{"formula": "InAl2GaAs2Sb2", "sg": "Pm", "xc": "r2SCAN+D3(BJ)+SOC", "volume [Å³ per atom]": 27}
{"formula": "MoBr₆", "sg": "R3̄", "case": "under an applied pressure of 8 GPa", "xc": "sX-LDA", "volume [Å³ per atom]": 22}
{"formula": "Cr₂Se₃", "sg": "R3̄c", "xc": "r²SCAN", "volume [Å³ per atom]": 20, "expt.": "Cr2Se3 (R-3): volume 19.49 Å³/atom (diffraction)"}
{"formula": "CdAuAgSiS₄", "sg": "I4̄", "xc": "HSE", "volume [Å³ per atom]": 22}
{"formula": "Cu₄ZnNb", "sg": "F4̄3m", "xc": "r2SCAN+SOC", "volume [Å³ per atom]": 13}
{"formula": "V₂Ba₃O₈", "sg": "R3̄m", "case": "ε_[11̄00] = +1.5%, uniaxial", "xc": "PET-OMAD-S (machine-learned potential)", "volume [Å³ per atom]": 16, "expt.": "unstrained V2Ba3O8 (R-3m): volume 15.88 Å³/atom (diffraction)"}
{"formula": "CoMo₃", "sg": "Pm3̄n", "xc": "EAM (force field)", "volume [Å³ per atom]": 15}
{"formula": "GaAgPtPd", "sg": "I4/mmm", "xc": "AM05", "volume [Å³ per atom]": 15}
{"formula": "Tl4O4ClFI2", "sg": "Fmm2", "xc": "HSE06+D3(BJ)", "volume [Å³ per atom]": 22}
{"formula": "ZnTa₄C₂P", "sg": "P6̄m2", "xc": "MS-B86bl", "volume [Å³ per atom]": 14}
{"formula": "RaMgPH", "sg": "P3m1", "case": "+0.5% biaxial strain in the (0001) plane", "xc": "PET-MAD-S 1.6+D3(BJ) (machine-learned potential)", "volume [Å³ per atom]": 23}
{"formula": "Sn₃FeCo₂", "sg": "Cmmm", "xc": "GGA-PBEsol", "remark": "not the ground state", "volume [Å³ per atom]": 17}
{"formula": "LuAcO₃", "sg": "Cm", "xc": "HSE", "remark": "doubtful: the cell's symmetry or starting geometry may have kept it from a lower structure", "volume [Å³ per atom]": 16}
{"formula": "M'-YTaO4", "sg": "P2/c", "case": "-2% biaxial strain in the (100) plane", "xc": "CHGNet 0.3.0 (machine-learned potential)", "volume [Å³ per atom]": 12, "expt.": "unstrained YTaO4 (P2/c): volume 12.25 Å³/atom (diffraction)"}
{"formula": "ordered LuI₀.₅Cl₀.₅Br₂", "sg": "P1", "xc": "rev-vdW-DF2", "volume [Å³ per atom]": 34}
{"formula": "ordered GaSi₀.₅Ge₀.₅Te", "sg": "Cm", "xc": "r2SCAN+rVV10", "volume [Å³ per atom]": 27}